DFT results

* InGaNSb (Pmn21), (100) surface, 7.6 Å film: MACE-MPA-0 (machine-learned potential) surface energy γ 0.27 J m⁻²
* BaSr2Sc2O6 (I4/mmm): r2SCAN+D3(BJ)-ATM V/N 15.7 Å^3/atom
* Mg2GeSi2O8 (C2/m), (001) surface, 7.6-Å-thick slab: MS1 (remark: doubtful: it includes the strain energy of another functional's geometry) surface energy γ 1.49 J m⁻²
* CsMoTeO6 (P312), (11-20) surface, 10.7-Å-thick slab: PBEsol valence band maximum below the vacuum level 7.18 eV
* La2NiAu3Ge4 (P-4m2), neutral point defect V_Ge (site 1 of 3), supercell of 30 atoms: PBEsol electronic density of states near the Fermi level (within about 0.4 eV) 0.518 states/eV per atom
* ZnV2O4 (I41/amd), Co substituting for Zn, 1 in 4: HSEsol (remark: not the ground state) total spin magnetic moment of the cell 19 μ_B, highest spin moment of any atom 2.613 μ_B
* Mn2Fe3Ni2 (C2/m), (100) surface, 9.9-Å-thick slab: SCAN+rVV10 (remark: not the ground state) magnetization M 2.27 Bohr magnetons per atom
* Pd2Ni2AgIn5 (P3m1): r2SCAN+rVV10 formation enthalpy -0.29 eV per atom
* ScBi2SbSe6, point defect P_Se (site 2 of 6) in a sheet, on 1 of 24 sublattice sites: HISS (remark: doubtful) valence band maximum below the vacuum level 6.36 eV
* NpAs2 (P4/nmm), (100) surface, 5.9-Å-thick slab: PBEsol+SOC work function φ 3.93 eV
* rock-salt SrS (Fm-3m): HSE06 calculated bandgap energy 3.46 eV; vs experiment: band gap 4.1 eV
* Y8BTe4S3 (R-3m), neutral point defect V_Y (3-fold site), supercell of 32 atoms: PBEsol electronic density of states near the Fermi level (within about 0.4 eV) 0.343 states/eV per atom
* orthorhombic CdSnO3, point defect Ge_Sn, on 1 of 8 sublattice sites: HSE06 substitution energy 0.42 eV
* Sc6Sn2O (P-3m1), (0001) surface, 20.4 Å film: r2SCAN+D3(BJ)-ATM work function φ 3.83 eV
* Ca2Fe2Ge2N (C2/m), (010) surface, 5.9-Å-thick slab: WC work function φ 3.44 eV
* Ba2ThAg2Se5 (C2/m), Rb substituting for Ba, 1 in 6: HSE06 calculated max. energy gap near E_F 1.802 eV, calculated E_LUMO − E_HOMO 0.000 eV
* In4NP3 (P3m1), (11-20) surface, 4.0-Å-thick slab: HISS E_vac − E_CBM 3.23 eV
* Sr4YSe5 (I4/m), neutral point defect Sr_i, supercell of 30 atoms: LDA electronic density of states near the Fermi level (within about 0.4 eV) 0.348 states/eV per atom
* Ga6Te5Se, 2D sheet: HISS (remark: doubtful) valence band maximum below the vacuum level 5.78 eV
* alpha-Ge3N4, point defect Zn_Ge (site 1 of 2), on 1 of 12 sublattice sites: GAM (remark: doubtful: it includes the strain energy of another functional's geometry) substitution energy 3.81 eV
* WMo2Se2Te4 (P3m1), S substituting for Te (site 2 of 4), 1 in 28: rVV10 substitution energy -1.23 eV
* Ti2Zr2MoC5 (R3m), neutral point defect V_C (site 5 of 5), relative to the pure elements, supercell of 40 atoms: BEEF-vdW (remark: doubtful: it includes the strain energy of another functional's geometry) formation energy -0.05 eV
* LiScF4 (I41/a), (001) surface, 7.5-Å-thick slab: LDA (remark: doubtful: it includes the strain energy of another functional's geometry) surface energy γ 0.79 J m⁻²
* Cu6Zn (R-3), (10-11) surface, 8.5 Å film: r2SCAN+D3(BJ) surface energy γ 2.42 J m⁻²
* Sc2ZrN3 (Immm): SevenNet-l3i5 (machine-learned potential) (remark: without LO-TO splitting) top zone-centre optical mode 535 cm^-1
* chalcopyrite AgAlTe2: HISS calculated max. energy gap near E_F 2.554 eV, calculated E_LUMO − E_HOMO 2.554 eV; vs experiment: band gap 2.27 eV (chalcopyrite, 300 K)
* MgCd3S3Te (Cm), point defect As_Te (next to 3 Cd and 1 Mg), on 1 of 4 sublattice sites: PBEsol+D3 (remark: doubtful: it includes the strain energy of another functional's geometry) substitution energy 1.08 eV
* Sb4SSeTe4, 2D sheet: revTPSS (remark: doubtful) E_vac − E_CBM 4.01 eV
* MoWRu6Ge8 (R3): SCAN+rVV10 electronic density of states near the Fermi level (within about 0.4 eV) 0.558 states/eV per atom
* Cu2CdSiSe4 (I-42m), point defect Sb_Se, on 1 of 16 sublattice sites: SevenNet-l3i5 (machine-learned potential) substitution energy 1.34 eV
* PdTeI2 (P21/m), 2D sheet, 1-layer: r2SCAN+D3(BJ) formation enthalpy -0.38 eV per atom
* KCaSbI6 (P312), (11-20) surface, 11.8-Å-thick slab: HSE06 surface energy γ 0.14 J m⁻²